[PBE+D3(BJ)] VOF₃ (space group Pnc2): volume = 13.8 Å^3/atom [measured: VOF3 (P21/c): volume = 13.02 Å³/atom (183 K, diffraction)]
[PET-MAD-S 1.6 (machine-learned potential)] Pb₂SeTe (space group P4/mmm): volume = 32.5 Å^3/atom
[PET-MAD-S 1.6 (machine-learned potential)] MgZn₃O₄ (space group Amm2): volume = 12.3 Å^3/atom
[CHGNet 0.3.0+D3(BJ) (machine-learned potential)] Pb₃Zr₂TiO₉ (space group Cm), uniaxial strain ∥ [001]: +2.25%: volume = 14.2 Å^3/atom